[GGA-PBE] orthorhombic PtSi (Pnma): E_f = -0.67 eV atom⁻¹ [experiment: formation enthalpy -120 kJ/mol (298.15 K)]
[rVV10] Ge3SiC2 (P3m1): E_f = 0.38 eV atom⁻¹
[PET-OMat-S (machine-learned potential)] NaCl-type tin selenide: volume = 27.8 Å^3/atom [experiment: volume 27.27 Å³/atom (diffraction)]
[HSE06@PBE] Ga2AlBN4 (P3m1), under an applied pressure of 8 GPa: calculated minimum direct energy gap = 4.684 eV
[MACE-MPA-0 (machine-learned potential)] Sc5In2N7 (C2/m): bulk modulus B0 = 179 GPa
[GGA-PBE] MoP (molybdenum phosphide) (I4_1md) (remark: without LO-TO splitting): top zone-centre optical mode = 434 1/cm [experiment: MoP (P-6m2): highest zone-centre phonon 409 cm⁻¹ (single crystal, Raman at room temperature)]
[PET-OMAD-S (machine-learned potential)] Ta4WTi2C7 (Cm): volume = 10.6 Å^3/atom
[PBEsol+U] La2FeAlO6 (Fm-3m): volume = 11.3 Å^3/atom
[PET-MAD-S 1.6 (machine-learned potential)] YHf2Zr (P-6m2): E_f = 0.08 eV atom⁻¹
[DFT-LDA] GaAlBN3 (P3m1): hole effective mass (harmonic mean over directions) = 0.581 m₀
[GGA-PBEsol] beta-brass (CuZn): DOS near EF (about ±0.4 eV) = 0.243 states/eV per atom
[DFT-LDA] lonsdaleite silicon, (0001) plane strained biaxially by +4.5%, remaining dimensions unchanged: lowest zone-centre optic mode frequency (negative when imaginary) = 99.29 1/cm
[GGA-PBE] TaSiC2 (P6_3mc): DOS near EF (about ±0.2 eV) = 0.331 states/eV per atom
[GGA-PBEsol] TiNbAlC (P-6m2), under biaxial strain of -0.5% in the (0001) plane: volume = 13.8 Å^3/atom
[GGA-PBE] Co5Cu (P-3m1), -0.8% biaxial strain in the (0001) plane: volume = 10.9 Å^3/atom
[r²SCAN] WCoSi4 (P4/mmm): volume = 13.9 Å^3/atom
[PET-MAD-S 1.6+D3(BJ) (machine-learned potential)] MgF2 (magnesium fluoride) (Imma), starting space group Imma: volume = 17.9 Å^3/atom [experiment: MgF2 (P42/mnm): volume 10.73 Å³/atom (diffraction)]
[r2SCANh] TiSn3S5Se3 (Pm) (remark: doubtful: the step to a band edge, which was taken from another method's bands, may not hold here): calculated band gap Eg = 0.24 eV
[GGA-PBE] NbTi2O6 (C222): DOS near EF (about ±0.2 eV) = 0.466 states/eV per atom, spin polarisation in the vicinity of the Fermi level = 61.20 %, highest spin magnetic moment among all atomic sites = 0.213 Bohr magnetons
[GGA-PBEsol] NiPd (P4/nmm): longitudinal sound speed in the polycrystalline material = 5.367 km s⁻¹, isotropic aggregate VS = 2.676 km s⁻¹, Debye temperature (elastic) = 384.5 K
[r²SCAN] NbAu7 (Im-3m), on the lattice of FeAu7: DOS near EF (about ±0.2 eV) = 1.209 states/eV per atom
[GGA-PBEsol] Mg2SnSiN4 (I-4), under biaxial strain of +1.5% in the (001) plane: strain along the (001) plane normal = -2.152 %
[BLYP] NaZn2Ta3O10 (P4/mmm) (remark: doubtful: it includes the strain energy of another functional's geometry): E_f = -2.33 eV atom⁻¹
[PET-OMAD-S (machine-learned potential)] SnSb2Te4 (I-4m2), uniaxially strained by -2% along [001]: strain energy per atom = 4.264 meV atom⁻¹, longitudinal stress in uniaxial tension (+) or compression (−) = -2.192 GPa